Relaxed structures from a DFT study of Mo on Cd's site in CdS (P63mc)

They can include metastable forms and reference structures, such as a clean host or a free molecule. Learned potentials proposed many of the starting structures, and made any amorphous part.

A periodic cell (Cd23MoS24, charge +3, net moment 1 μB), relaxed in HSE06:
48
Lattice="8.2872 0 -6.7361 -4.1436 7.1769 -6.7361 4.1436 7.1769 6.7361" pbc="T T T"
Cd 2.004 8.306 -10.11
S 4.127 4.775 -7.583
S 2.066 8.374 -7.609
S 6.198 8.375 -7.601
Cd 4.048 2.458 -6.671
Cd 2.065 5.988 -6.719
Cd 6.094 6.029 -6.718
Cd 4.131 9.571 -6.72
Cd 8.272 9.553 -6.711
Cd 6.213 13.026 -6.72
S 8.298 2.389 -4.497
S 4.153 2.414 -4.159
S -2.076 5.971 -4.162
S 2.071 6.003 -4.185
S 6.213 5.984 -4.226
S 0.01 9.582 -4.233
S 4.15 9.578 -4.203
S 8.289 9.554 -4.177
S 6.226 13.154 -4.231
Cd 0.031 4.767 -3.501
Cd 4.143 4.826 -3.375
Cd 8.278 4.898 -3.373
Cd -1.938 8.327 -3.355
Cd 2.09 8.394 -3.368
Cd 6.204 8.377 -3.366
Cd 8.268 11.939 -3.373
Cd 0.039 11.953 -3.367
Cd 4.163 11.953 -3.36
S 8.276 4.782 -0.874
S -0.042 4.512 -0.754
S 4.143 4.795 -0.85
S 2.035 8.346 -0.833
S 6.244 8.356 -0.828
S 10.576 8.533 -0.767
S -0.008 11.946 -0.843
S 4.135 11.989 -0.825
S 1.835 1.303 -0.707
Cd 4.14 9.562 -0.073
Mo -0.003 2.389 -0.012
Cd 4.237 2.464 0.009
Cd 6.217 5.979 0.024
Cd 2.178 6.023 0.054
Cd 2.047 13.028 0.063
S 4.149 9.567 2.495
S 2.094 5.968 2.56
S 6.236 5.983 2.563
Cd 2.087 8.384 3.244
Cd 6.208 8.375 3.227

A periodic cell (Cd23MoS24, charge +2, net moment 2 μB), relaxed in HSE06 with forces of up to 0.11 eV/Å left:
48
Lattice="8.2872 0 -6.7361 -4.1436 7.1769 -6.7361 4.1436 7.1769 6.7361" pbc="T T T"
Cd 2.035 8.336 -10.122
S 4.125 4.779 -7.576
S 2.063 8.381 -7.604
S 6.205 8.365 -7.607
Cd 4.097 2.432 -6.692
Cd 2.06 5.989 -6.726
Cd 6.146 5.996 -6.742
Cd 4.14 9.569 -6.722
Cd 8.281 9.55 -6.724
Cd 6.224 13.09 -6.738
S 8.291 2.391 -4.447
S 4.142 2.403 -4.17
S -2.071 5.974 -4.166
S 2.061 5.991 -4.187
S 6.212 5.984 -4.23
S 0.01 9.579 -4.223
S 4.15 9.576 -4.198
S 8.295 9.556 -4.186
S 6.226 13.157 -4.226
Cd 0.016 4.763 -3.434
Cd 4.141 4.814 -3.378
Cd 8.274 4.844 -3.39
Cd -2.008 8.36 -3.389
Cd 2.082 8.384 -3.367
Cd 6.214 8.374 -3.369
Cd 8.274 11.944 -3.373
Cd 0.033 11.956 -3.367
Cd 4.156 11.964 -3.368
S 8.289 4.783 -0.871
S 1.882 1.294 -0.757
S 0.002 4.57 -0.764
S 4.144 4.79 -0.845
S 2.051 8.338 -0.829
S 6.245 8.363 -0.831
S 10.528 8.477 -0.763
S 0.001 11.946 -0.836
S 4.125 11.989 -0.829
Cd 4.143 9.565 -0.058
Mo -0.009 2.389 -0.024
Cd 4.186 2.435 0.001
Cd 2.132 5.987 0.045
Cd 6.218 5.976 0.012
Cd 2.048 13.092 0.049
S 4.149 9.569 2.501
S 2.087 5.978 2.566
S 6.229 5.991 2.551
Cd 2.092 8.389 3.3
Cd 6.199 8.378 3.305

A periodic cell (Cd23MoS24), relaxed in HSE06:
48
Lattice="8.2872 0 -6.7361 -4.1436 7.1769 -6.7361 4.1436 7.1769 6.7361" pbc="T T T"
S 4.127 4.775 -7.586
S 2.062 8.376 -7.603
S 6.2 8.357 -7.606
Cd 2.061 5.981 -6.752
Cd 6.218 5.955 -6.779
Cd -2.091 6.001 -6.735
Cd 4.138 9.567 -6.743
S 8.288 2.404 -4.378
S 4.145 2.391 -4.202
S -2.059 5.984 -4.195
S 2.07 5.984 -4.212
S 6.217 5.988 -4.233
S 0.004 9.574 -4.223
S 4.147 9.58 -4.207
S 8.3 9.566 -4.216
S 6.226 13.167 -4.233
Cd 2.068 1.208 -3.362
Cd 6.251 1.214 -3.412
Cd 0.011 4.775 -3.361
Cd 4.151 4.791 -3.389
Cd 8.288 4.774 -3.417
Cd -2.095 8.398 -3.417
Cd 2.071 8.376 -3.384
Cd 6.225 8.374 -3.39
Cd 4.157 11.983 -3.389
Cd 8.289 11.963 -3.389
S 8.293 4.783 -0.871
S 6.233 8.367 -0.851
S 1.942 1.26 -0.8
S 0 4.638 -0.804
S 4.142 4.779 -0.85
S 2.063 8.341 -0.845
S 10.47 8.439 -0.815
S 0.002 11.948 -0.843
S 4.119 11.977 -0.849
Mo -0.012 2.386 -0.05
Cd 4.116 2.377 -0.032
Cd 2.057 5.946 -0.004
Cd 6.213 5.971 -0.017
Cd 10.362 5.998 -0.043
Cd -0.01 9.55 -0.022
Cd 4.143 9.564 -0.046
Cd 8.312 9.555 -0.009
S 2.082 5.991 2.537
S 6.221 5.995 2.523
S 4.156 9.578 2.492
Cd 4.158 4.784 3.355
Cd 2.096 8.391 3.356

A periodic cell (Cd23MoS24, net moment 4 μB), relaxed in HSE06:
48
Lattice="8.2872 0 -6.7361 -4.1436 7.1769 -6.7361 4.1436 7.1769 6.7361" pbc="T T T"
S 4.124 4.778 -7.582
S 2.084 8.373 -7.633
S 6.193 8.384 -7.617
Cd 2.06 5.988 -6.755
Cd 6.175 6.001 -6.759
Cd 4.132 9.569 -6.746
S 8.353 2.445 -4.35
S 4.148 2.392 -4.216
S -2.063 5.978 -4.191
S 2.06 5.979 -4.209
S 6.207 5.992 -4.218
S 0.028 9.575 -4.236
S 4.147 9.58 -4.212
S 8.283 9.58 -4.233
S 6.234 13.182 -4.244
Cd 6.271 1.234 -3.446
Cd 4.144 4.788 -3.389
Cd 8.295 4.81 -3.403
Cd -2.054 8.391 -3.419
Cd 2.081 8.372 -3.378
Cd 6.222 8.379 -3.382
Cd 0.019 11.958 -3.382
Cd 4.165 11.984 -3.393
Cd 8.284 11.968 -3.386
Cd 2.087 1.189 -3.342
Cd -0.001 4.786 -3.331
S 8.272 4.776 -0.867
S 10.345 8.37 -0.883
S 4.151 11.943 -0.855
S 2.046 1.153 -0.787
S -0.048 4.76 -0.769
S 4.13 4.769 -0.849
S 2.07 8.357 -0.837
S 6.204 8.364 -0.844
S 0.001 11.953 -0.845
Mo -0.017 2.384 -0.055
Cd 10.352 5.978 -0.052
Cd 4.141 2.368 -0.038
Cd 2.06 5.958 -0.01
Cd 6.203 5.971 -0.02
Cd -0.012 9.555 -0.033
Cd 4.142 9.561 -0.005
Cd 8.283 9.559 -0.022
Cd 2.082 13.114 0.004
S 2.096 5.986 2.521
S 6.224 5.989 2.522
S 4.162 9.576 2.551
Cd 2.065 8.377 3.322

A periodic cell (Cd23MoS24, charge +4), relaxed in HSE06:
48
Lattice="8.2872 0 -6.7361 -4.1436 7.1769 -6.7361 4.1436 7.1769 6.7361" pbc="T T T"
Cd 1.916 8.263 -10.07
S 4.132 4.782 -7.593
S 2.082 8.364 -7.599
S 6.208 8.398 -7.601
Mo 8.28 2.39 -6.741
Cd 3.981 2.492 -6.67
Cd 2.073 5.986 -6.706
Cd 6.028 6.088 -6.697
Cd 4.138 9.571 -6.715
Cd 8.278 9.561 -6.703
Cd 0.179 9.673 -6.686
Cd 6.205 12.954 -6.697
S 8.299 2.385 -4.539
S 4.152 2.427 -4.175
S -2.092 5.973 -4.165
S 2.077 6.011 -4.175
S 6.205 5.988 -4.229
S 0.016 9.585 -4.219
S 4.146 9.576 -4.207
S 8.268 9.559 -4.172
S 6.226 13.152 -4.227
Cd 0.026 4.776 -3.594
Cd 4.14 4.831 -3.372
Cd 2.097 8.399 -3.358
Cd 6.187 8.381 -3.363
Cd 4.166 11.939 -3.359
Cd 8.261 11.937 -3.373
Cd 0.051 11.951 -3.358
Cd 8.263 4.968 -3.341
Cd -1.889 8.3 -3.335
S 4.145 4.788 -0.856
S 8.264 4.773 -0.868
S 6.236 8.341 -0.831
S 2.033 8.357 -0.827
S -0.003 11.951 -0.844
S 4.157 11.989 -0.828
S 1.789 1.356 -0.729
S -0.003 4.465 -0.733
S 10.621 8.528 -0.721
Cd 4.142 9.562 -0.086
Cd 6.215 5.972 0.029
Cd 2.241 6.062 0.078
Cd 2.063 12.949 0.08
S 4.143 9.563 2.491
S 2.099 5.951 2.572
S 6.243 5.965 2.562
Cd 2.065 8.381 3.145
Cd 6.21 8.361 3.133

A periodic cell (Cd23MoS24, net moment 2 μB), relaxed in HSE06 with forces of up to 0.10 eV/Å left:
48
Lattice="8.2872 0 -6.7361 -4.1436 7.1769 -6.7361 4.1436 7.1769 6.7361" pbc="T T T"
Cd 6.155 8.418 -10.181
S 4.124 4.769 -7.566
S 2.077 8.371 -7.604
S 6.169 8.4 -7.631
Cd -0.011 9.535 -6.767
Cd 4.205 2.374 -6.715
Cd 2.065 5.978 -6.737
Cd 6.156 6.027 -6.737
Cd 8.257 9.537 -6.738
Cd 4.125 9.595 -6.729
S 8.253 2.437 -4.44
S 4.142 2.395 -4.174
S -2.072 5.987 -4.179
S 2.059 5.986 -4.194
S 6.199 6.005 -4.197
S -0.007 9.57 -4.226
S 4.14 9.575 -4.193
S 8.302 9.556 -4.194
S 6.227 13.162 -4.218
Cd 6.261 1.213 -3.418
Cd 4.139 4.797 -3.367
Cd 8.276 4.771 -3.409
Cd 2.061 8.378 -3.369
Cd 0.005 11.952 -3.37
Cd 4.159 11.977 -3.376
Cd 8.286 11.955 -3.367
Cd -0.001 4.799 -3.324
Cd 6.22 8.386 -3.35
Cd 10.383 8.389 -3.318
S 8.291 4.807 -0.861
S 2.036 1.106 -0.811
S -0.074 4.743 -0.76
S 4.111 4.768 -0.824
S 2.056 8.344 -0.826
S 6.253 8.366 -0.811
S 10.531 8.461 -0.759
S -0.01 11.928 -0.834
S 4.157 11.926 -0.84
Mo 0.128 2.422 -0.122
Cd 2.045 5.963 0.034
Cd 6.196 5.96 -0.011
Cd 10.373 6.007 -0.027
Cd 4.15 9.536 -0.007
Cd 2.077 13.062 0.022
S 6.216 5.975 2.531
S 4.152 9.588 2.542
S 2.077 6 2.565
Cd 6.216 8.366 3.353

A periodic cell (Cd23MoS24, net moment 4 μB), relaxed in HSE06:
48
Lattice="8.2872 0 -6.7361 -4.1436 7.1769 -6.7361 4.1436 7.1769 6.7361" pbc="T T T"
S 4.11 4.771 -7.569
S 2.089 8.374 -7.628
S 6.187 8.393 -7.608
Cd -0.004 9.531 -6.767
Cd 2.053 5.992 -6.741
Cd 6.128 6.029 -6.729
Cd 8.268 9.545 -6.746
Cd 4.128 9.587 -6.736
S 8.364 2.457 -4.35
S 4.153 2.389 -4.198
S -2.074 5.975 -4.177
S 2.045 5.984 -4.194
S 6.195 5.996 -4.191
S 0.027 9.565 -4.226
S 4.143 9.58 -4.203
S 8.276 9.573 -4.21
S 6.227 13.184 -4.236
Cd 6.284 1.236 -3.447
Cd 4.128 4.788 -3.375
Cd 8.287 4.811 -3.391
Cd -2.062 8.392 -3.413
Cd 2.08 8.375 -3.354
Cd 10.346 8.38 -3.375
Cd 0.008 11.949 -3.374
Cd 4.163 11.98 -3.38
Cd 8.274 11.963 -3.37
Cd 2.089 1.176 -3.344
Cd -0.012 4.79 -3.312
Cd 6.212 8.385 -3.349
S 8.275 4.794 -0.853
S 10.409 8.407 -0.855
S 2.067 1.095 -0.781
S -0.09 4.795 -0.751
S 4.114 4.76 -0.836
S 2.071 8.355 -0.812
S 6.222 8.36 -0.815
S -0.013 11.939 -0.839
S 4.159 11.922 -0.841
Mo 0.106 2.436 -0.07
Cd 2.044 5.954 0.013
Cd 6.191 5.959 -0.011
Cd 10.358 6.009 -0.047
Cd 4.152 9.543 0.026
Cd 8.319 9.55 -0.007
Cd 2.079 13.054 0.024
S 2.088 5.993 2.54
S 6.218 5.975 2.533
S 4.162 9.574 2.577

A periodic cell (Cd23MoS24, charge +1, net moment 1 μB), relaxed in HSE06:
48
Lattice="8.2872 0 -6.7361 -4.1436 7.1769 -6.7361 4.1436 7.1769 6.7361" pbc="T T T"
Cd 2.087 8.359 -10.127
S 4.127 4.771 -7.569
S 2.062 8.38 -7.595
S 6.193 8.362 -7.609
Cd 6.188 5.976 -6.754
Cd 6.22 13.139 -6.752
Cd 4.142 2.398 -6.697
Cd 2.061 5.987 -6.733
Cd 8.269 9.545 -6.733
Cd 4.136 9.573 -6.726
S 8.276 2.404 -4.405
S 4.147 2.394 -4.159
S -2.061 5.976 -4.168
S 2.065 5.989 -4.195
S 6.221 5.984 -4.224
S 0.001 9.578 -4.223
S 4.148 9.578 -4.196
S 8.299 9.559 -4.192
S 6.226 13.158 -4.227
Cd 0.021 4.768 -3.375
Cd 4.148 4.807 -3.378
Cd 8.29 4.8 -3.399
Cd -2.059 8.382 -3.403
Cd 2.073 8.382 -3.376
Cd 6.219 8.372 -3.372
Cd 0.023 11.957 -3.367
Cd 4.157 11.971 -3.371
Cd 8.282 11.952 -3.37
S 8.291 4.79 -0.864
S 1.931 1.258 -0.763
S -0.012 4.605 -0.775
S 4.144 4.793 -0.841
S 2.046 8.335 -0.836
S 6.242 8.37 -0.833
S 10.497 8.467 -0.785
S -0.006 11.944 -0.832
S 4.121 11.983 -0.832
Cd 4.138 9.561 -0.054
Mo 0.009 2.377 -0.033
Cd 4.148 2.41 -0.019
Cd 2.09 5.965 0.026
Cd 6.217 5.982 0.009
Cd 2.047 13.128 0.034
S 4.146 9.575 2.496
S 2.087 5.984 2.554
S 6.225 5.998 2.551
Cd 2.092 8.385 3.35
Cd 6.199 8.389 3.347

A periodic cell (Cd23MoS24, charge +1, net moment 3 μB), relaxed in HSE06:
48
Lattice="8.2872 0 -6.7361 -4.1436 7.1769 -6.7361 4.1436 7.1769 6.7361" pbc="T T T"
S 4.111 4.788 -7.57
S 2.077 8.38 -7.616
S 6.176 8.405 -7.624
Cd 0.007 9.555 -6.758
Cd 6.237 13.149 -6.756
Cd 4.155 2.418 -6.713
Cd 2.049 5.99 -6.729
Cd 6.121 6.043 -6.735
Cd 8.269 9.54 -6.734
Cd 4.129 9.597 -6.728
S 8.302 2.425 -4.438
S 4.143 2.4 -4.18
S -2.071 5.97 -4.17
S 2.054 5.982 -4.184
S 6.198 6.001 -4.209
S 0.001 9.575 -4.231
S 4.143 9.575 -4.199
S 8.302 9.557 -4.19
S 6.229 13.168 -4.226
Cd 6.226 1.197 -3.414
Cd 4.14 4.804 -3.371
Cd 8.27 4.811 -3.407
Cd -2.064 8.38 -3.421
Cd 2.069 8.38 -3.372
Cd 6.216 8.385 -3.36
Cd 0.021 11.955 -3.371
Cd 4.158 11.971 -3.375
Cd 8.277 11.95 -3.369
Cd 0.002 4.783 -3.349
S 8.296 4.809 -0.874
S 2.004 1.112 -0.785
S 4.108 4.767 -0.83
S 2.057 8.344 -0.83
S 6.258 8.362 -0.819
S 10.52 8.473 -0.765
S -0.002 11.932 -0.835
S 4.153 11.929 -0.838
S -0.095 4.725 -0.736
Mo 0.078 2.414 -0.086
Cd 2.067 5.976 0.033
Cd 6.202 5.963 -0.01
Cd 4.152 9.537 -0.019
Cd 2.078 13.039 0.042
S 6.224 5.975 2.527
S 4.164 9.578 2.547
S 2.081 5.989 2.566
Cd 6.222 8.354 3.347
Cd 2.096 8.388 3.359

A periodic cell (Cd23MoS24, charge +4), relaxed in DD-RSH-CAM:
48
Lattice="8.2872 0 -6.7361 -4.1436 7.1769 -6.7361 4.1436 7.1769 6.7361" pbc="T T T"
Cd 1.923 8.266 -10.073
S 4.133 4.781 -7.593
S 2.084 8.364 -7.599
S 6.207 8.399 -7.602
Mo 8.28 2.391 -6.741
Cd 3.987 2.49 -6.671
Cd 2.075 5.986 -6.705
Cd 6.033 6.086 -6.701
Cd 4.138 9.572 -6.712
Cd 8.276 9.563 -6.703
Cd 0.174 9.67 -6.691
Cd 6.205 12.959 -6.701
S 8.298 2.385 -4.551
S 4.154 2.427 -4.173
S -2.092 5.973 -4.163
S 2.076 6.012 -4.173
S 6.206 5.987 -4.232
S 0.014 9.584 -4.222
S 4.146 9.576 -4.203
S 8.267 9.558 -4.17
S 6.226 13.154 -4.23
Cd 0.025 4.775 -3.591
Cd 4.14 4.833 -3.373
Cd 2.095 8.4 -3.356
Cd 6.187 8.379 -3.361
Cd 0.052 11.95 -3.359
Cd 4.168 11.94 -3.358
Cd 8.26 11.937 -3.374
Cd 8.262 4.961 -3.344
Cd -1.894 8.303 -3.337
S 4.143 4.787 -0.856
S 8.263 4.772 -0.869
S 6.238 8.34 -0.828
S 2.031 8.356 -0.824
S -0.002 11.953 -0.844
S 4.156 11.991 -0.825
S 1.78 1.36 -0.726
S -0.003 4.456 -0.73
S 10.63 8.532 -0.719
Cd 4.141 9.562 -0.087
Cd 6.214 5.969 0.03
Cd 2.236 6.058 0.078
Cd 2.062 12.957 0.08
S 4.143 9.563 2.489
S 2.098 5.949 2.574
S 6.245 5.965 2.564
Cd 2.066 8.38 3.148
Cd 6.21 8.362 3.137

A periodic cell (Cd23MoS24, charge +3, net moment 1 μB), relaxed in DD-RSH-CAM with forces of up to 0.22 eV/Å left:
48
Lattice="8.2872 0 -6.7361 -4.1436 7.1769 -6.7361 4.1436 7.1769 6.7361" pbc="T T T"
Cd 2.01 8.309 -10.116
S 4.128 4.774 -7.583
S 2.065 8.375 -7.613
S 6.197 8.375 -7.603
Cd 4.055 2.456 -6.67
Cd 2.066 5.989 -6.72
Cd 6.096 6.027 -6.72
Cd 4.131 9.571 -6.72
Cd 8.27 9.554 -6.712
Cd 6.213 13.034 -6.722
S 8.301 2.39 -4.514
S 4.153 2.413 -4.158
S -2.076 5.971 -4.158
S 2.069 6.002 -4.183
S 6.215 5.982 -4.227
S 0.009 9.581 -4.236
S 4.151 9.577 -4.202
S 8.289 9.553 -4.176
S 6.227 13.155 -4.231
Cd 0.03 4.766 -3.495
Cd 4.143 4.826 -3.375
Cd 8.278 4.894 -3.376
Cd -1.943 8.331 -3.359
Cd 2.089 8.395 -3.367
Cd 6.204 8.376 -3.365
Cd 8.268 11.938 -3.374
Cd 0.039 11.952 -3.367
Cd 4.164 11.953 -3.359
S 8.278 4.781 -0.876
S 4.142 4.795 -0.849
S 2.033 8.343 -0.83
S 6.248 8.356 -0.826
S 10.591 8.541 -0.767
S -0.009 11.948 -0.842
S 4.133 11.992 -0.822
S 1.819 1.305 -0.7
S -0.047 4.498 -0.745
Cd 4.14 9.562 -0.074
Mo -0.003 2.39 -0.013
Cd 4.232 2.461 0.006
Cd 6.218 5.977 0.024
Cd 2.173 6.017 0.054
Cd 2.045 13.032 0.065
S 4.15 9.567 2.494
S 2.094 5.968 2.561
S 6.237 5.986 2.565
Cd 2.089 8.385 3.245
Cd 6.207 8.377 3.235

A periodic cell (Cd23MoS24, charge +2, net moment 2 μB), relaxed in DD-RSH-CAM with forces of up to 0.18 eV/Å left:
48
Lattice="8.2872 0 -6.7361 -4.1436 7.1769 -6.7361 4.1436 7.1769 6.7361" pbc="T T T"
S 4.125 4.778 -7.576
S 2.062 8.382 -7.606
S 6.204 8.365 -7.609
Cd 4.101 2.432 -6.691
Cd 2.06 5.99 -6.726
Cd 6.149 5.994 -6.744
Cd 4.14 9.569 -6.721
Cd 8.28 9.551 -6.725
Cd 6.224 13.093 -6.74
S 8.291 2.392 -4.454
S 4.142 2.403 -4.168
S -2.071 5.974 -4.165
S 2.06 5.991 -4.186
S 6.212 5.983 -4.231
S 0.009 9.579 -4.224
S 4.15 9.575 -4.196
S 8.296 9.555 -4.185
S 6.226 13.158 -4.227
Cd 6.181 1.16 -3.389
Cd 0.015 4.762 -3.432
Cd 4.14 4.814 -3.379
Cd 8.274 4.841 -3.393
Cd -2.01 8.362 -3.392
Cd 2.081 8.385 -3.366
Cd 6.214 8.373 -3.369
Cd 8.274 11.944 -3.373
Cd 0.033 11.956 -3.367
Cd 4.157 11.964 -3.367
S 8.29 4.783 -0.873
S 1.875 1.297 -0.755
S 0.002 4.563 -0.761
S 4.144 4.79 -0.845
S 2.05 8.336 -0.827
S 6.247 8.363 -0.83
S 10.535 8.482 -0.76
S 0.001 11.947 -0.835
S 4.124 11.991 -0.828
Cd 4.143 9.565 -0.06
Mo -0.008 2.389 -0.023
Cd 4.182 2.434 -0.001
Cd 2.129 5.984 0.046
Cd 6.219 5.975 0.012
Cd 2.046 13.095 0.049
S 4.149 9.569 2.5
S 2.087 5.978 2.568
S 6.23 5.992 2.552
Cd 2.093 8.389 3.302
Cd 6.198 8.379 3.307

A periodic cell (Cd23MoS24), relaxed in DD-RSH-CAM:
48
Lattice="8.2872 0 -6.7361 -4.1436 7.1769 -6.7361 4.1436 7.1769 6.7361" pbc="T T T"
S 4.126 4.775 -7.585
S 2.061 8.377 -7.603
S 6.2 8.357 -7.607
Cd 2.061 5.981 -6.752
Cd 6.219 5.954 -6.78
Cd -2.092 6.001 -6.735
Cd 4.138 9.567 -6.743
S 8.288 2.403 -4.364
S 4.144 2.39 -4.203
S -2.059 5.984 -4.194
S 2.07 5.984 -4.212
S 6.216 5.988 -4.234
S 0.005 9.574 -4.225
S 4.147 9.58 -4.206
S 8.3 9.565 -4.217
S 6.226 13.166 -4.234
Cd 2.067 1.208 -3.362
Cd 6.249 1.213 -3.413
Cd 0.011 4.775 -3.361
Cd 4.151 4.79 -3.389
Cd 8.288 4.775 -3.419
Cd -2.094 8.398 -3.418
Cd 2.07 8.376 -3.384
Cd 6.226 8.374 -3.39
Cd 4.157 11.983 -3.389
Cd 8.289 11.963 -3.39
S 8.293 4.783 -0.871
S 6.234 8.368 -0.85
S 1.949 1.255 -0.803
S -0.001 4.647 -0.807
S 4.142 4.779 -0.85
S 2.063 8.34 -0.844
S 10.464 8.436 -0.817
S 0.001 11.947 -0.843
S 4.119 11.977 -0.849
Mo -0.01 2.387 -0.043
Cd 4.115 2.378 -0.033
Cd 2.056 5.944 -0.004
Cd 6.214 5.971 -0.018
Cd 10.363 5.999 -0.044
Cd -0.01 9.55 -0.023
Cd 4.143 9.565 -0.046
Cd 8.313 9.555 -0.01
S 2.082 5.992 2.537
S 6.222 5.995 2.523
S 4.156 9.578 2.491
Cd 4.158 4.785 3.354
Cd 2.097 8.391 3.357

A periodic cell (Cd23MoS24, net moment 4 μB), relaxed in DD-RSH-CAM:
48
Lattice="8.2872 0 -6.7361 -4.1436 7.1769 -6.7361 4.1436 7.1769 6.7361" pbc="T T T"
S 4.123 4.778 -7.582
S 2.086 8.371 -7.631
S 6.192 8.384 -7.619
Cd 2.058 5.987 -6.755
Cd 6.173 6.002 -6.76
Cd 4.132 9.569 -6.745
S 8.346 2.444 -4.342
S 4.147 2.393 -4.216
S -2.064 5.978 -4.192
S 2.06 5.979 -4.209
S 6.205 5.995 -4.219
S 0.027 9.575 -4.237
S 4.146 9.58 -4.211
S 8.284 9.579 -4.233
S 6.233 13.181 -4.243
Cd 6.266 1.232 -3.444
Cd 4.143 4.788 -3.39
Cd 8.294 4.813 -3.406
Cd -2.056 8.391 -3.422
Cd 2.08 8.372 -3.378
Cd 6.221 8.381 -3.382
Cd 0.02 11.958 -3.383
Cd 4.165 11.983 -3.394
Cd 8.284 11.967 -3.387
Cd 2.089 1.186 -3.345
Cd 0 4.789 -3.33
S 8.271 4.774 -0.87
S 10.341 8.364 -0.879
S 4.151 11.94 -0.855
S 2.058 1.146 -0.794
S -0.044 4.773 -0.771
S 4.131 4.769 -0.85
S 2.071 8.359 -0.837
S 6.203 8.364 -0.843
S 0.001 11.952 -0.845
Cd 10.35 5.975 -0.052
Mo -0.008 2.392 -0.049
Cd 4.143 2.368 -0.04
Cd 2.064 5.961 -0.01
Cd 6.204 5.971 -0.022
Cd -0.013 9.553 -0.034
Cd 4.142 9.56 -0.001
Cd 8.284 9.559 -0.023
Cd 2.082 13.111 0.004
S 2.097 5.986 2.522
S 6.224 5.987 2.519
S 4.162 9.577 2.556
Cd 2.065 8.377 3.327

A periodic cell (Cd23MoS24, net moment 2 μB), relaxed in DD-RSH-CAM:
48
Lattice="8.2872 0 -6.7361 -4.1436 7.1769 -6.7361 4.1436 7.1769 6.7361" pbc="T T T"
Cd 6.161 8.417 -10.18
S 4.119 4.77 -7.567
S 2.079 8.37 -7.603
S 6.168 8.402 -7.629
Cd -0.012 9.534 -6.772
Cd 4.205 2.378 -6.717
Cd 2.063 5.978 -6.738
Cd 6.148 6.03 -6.737
Cd 8.258 9.536 -6.739
Cd 4.125 9.595 -6.728
S 8.254 2.419 -4.423
S 4.139 2.397 -4.179
S -2.07 5.985 -4.175
S 2.061 5.987 -4.195
S 6.199 6.006 -4.195
S -0.004 9.57 -4.23
S 4.14 9.575 -4.192
S 8.301 9.556 -4.196
S 6.228 13.161 -4.216
Cd 6.252 1.211 -3.417
Cd 4.139 4.796 -3.368
Cd 8.276 4.764 -3.417
Cd 2.059 8.378 -3.368
Cd 0.004 11.952 -3.371
Cd 4.158 11.977 -3.376
Cd 8.287 11.953 -3.368
Cd 0.001 4.799 -3.327
Cd 6.221 8.387 -3.35
Cd 10.381 8.392 -3.313
S 8.292 4.803 -0.867
S 2.051 1.09 -0.811
S -0.082 4.776 -0.768
S 4.113 4.769 -0.825
S 2.058 8.347 -0.825
S 6.254 8.366 -0.81
S 10.519 8.456 -0.756
S -0.011 11.926 -0.833
S 4.158 11.923 -0.841
Mo 0.136 2.437 -0.126
Cd 2.043 5.963 0.03
Cd 6.198 5.959 -0.012
Cd 10.372 6.009 -0.026
Cd 4.151 9.536 -0.005
Cd 2.078 13.058 0.026
S 6.216 5.975 2.53
S 4.153 9.586 2.543
S 2.076 6.002 2.565
Cd 6.218 8.366 3.359

A periodic cell (Cd23MoS24, net moment 4 μB), relaxed in DD-RSH-CAM:
48
Lattice="8.2872 0 -6.7361 -4.1436 7.1769 -6.7361 4.1436 7.1769 6.7361" pbc="T T T"
S 4.108 4.77 -7.568
S 2.092 8.373 -7.631
S 6.184 8.394 -7.612
Cd 0 9.531 -6.77
Cd 2.051 5.993 -6.742
Cd 6.123 6.032 -6.729
Cd 8.267 9.543 -6.747
Cd 4.127 9.587 -6.736
S 8.359 2.454 -4.354
S 4.152 2.39 -4.197
S -2.076 5.974 -4.176
S 2.046 5.986 -4.195
S 6.194 5.998 -4.191
S 0.028 9.563 -4.228
S 4.143 9.578 -4.203
S 8.277 9.57 -4.21
S 6.225 13.18 -4.234
Cd 6.281 1.233 -3.45
Cd 4.126 4.789 -3.375
Cd 8.287 4.81 -3.398
Cd -2.063 8.391 -3.418
Cd 2.08 8.376 -3.353
Cd 10.346 8.38 -3.368
Cd 0.008 11.948 -3.375
Cd 4.161 11.978 -3.379
Cd 8.272 11.96 -3.37
Cd 2.092 1.172 -3.343
Cd -0.011 4.795 -3.313
Cd 6.212 8.386 -3.347
S 8.273 4.79 -0.859
S 2.077 1.088 -0.782
S -0.087 4.814 -0.753
S 4.114 4.761 -0.836
S 2.074 8.361 -0.811
S 6.221 8.36 -0.812
S 10.402 8.4 -0.847
S -0.015 11.936 -0.839
S 4.159 11.92 -0.839
Mo 0.118 2.448 -0.074
Cd 2.049 5.961 0.013
Cd 6.193 5.958 -0.013
Cd 10.355 6.004 -0.046
Cd 4.154 9.544 0.034
Cd 8.318 9.55 -0.006
Cd 2.077 13.049 0.025
S 2.09 5.994 2.541
S 6.218 5.973 2.531
S 4.163 9.575 2.586

A periodic cell (Cd23MoS24, charge +1, net moment 1 μB), relaxed in DD-RSH-CAM:
48
Lattice="8.2872 0 -6.7361 -4.1436 7.1769 -6.7361 4.1436 7.1769 6.7361" pbc="T T T"
S 4.127 4.777 -7.569
S 2.064 8.381 -7.6
S 6.194 8.363 -7.608
Cd 4.143 2.406 -6.7
Cd 2.061 5.986 -6.733
Cd 6.184 5.979 -6.748
Cd 8.27 9.547 -6.736
Cd 4.137 9.575 -6.726
Cd 6.223 13.133 -6.746
S 8.283 2.417 -4.402
S 4.145 2.393 -4.166
S -2.064 5.977 -4.17
S 2.064 5.985 -4.192
S 6.218 5.988 -4.22
S 0.002 9.577 -4.224
S 4.148 9.576 -4.195
S 8.297 9.557 -4.196
S 6.228 13.159 -4.219
Cd 6.232 1.186 -3.399
Cd 0.016 4.769 -3.372
Cd 4.149 4.805 -3.379
Cd 8.288 4.805 -3.398
Cd -2.06 8.383 -3.405
Cd 2.072 8.38 -3.375
Cd 6.219 8.374 -3.369
Cd 8.284 11.948 -3.37
Cd 0.021 11.958 -3.371
Cd 4.155 11.971 -3.371
S 8.291 4.792 -0.862
S 1.938 1.242 -0.767
S -0.015 4.622 -0.769
S 4.14 4.79 -0.841
S 2.05 8.339 -0.835
S 6.244 8.373 -0.828
S 10.488 8.451 -0.792
S -0.003 11.945 -0.835
S 4.125 11.977 -0.833
Mo 0.003 2.373 -0.04
Cd 4.149 2.409 -0.019
Cd 2.089 5.968 0.027
Cd 6.215 5.981 0.005
Cd 4.138 9.561 -0.045
Cd 2.05 13.118 0.034
S 6.225 5.995 2.547
S 4.15 9.575 2.507
S 2.085 5.987 2.556
Cd 2.092 8.387 3.344
Cd 6.199 8.383 3.344
